DFT results

* Cu [Fm-3m], +1.5% biaxial strain parallel to (110): r²SCAN+D3(BJ) density of states within about 0.2 eV of the Fermi energy 0.284 states/eV per atom, average Fermi velocity 11.43 10⁵ m/s, orientationally averaged unscreened plasma frequency 9.286 eV, orientationally averaged ρλ figure of merit 6.557 10⁻¹⁶ Ω m², energy difference ΔE with respect to the unstrained lattice 5.088 meV atom⁻¹, ⟨σ∥⟩ (tension positive) 4.528 GPa; vs expt.: unstrained Cu (Fm-3m): plasma energy = 8.8 eV (Drude fit to optical data)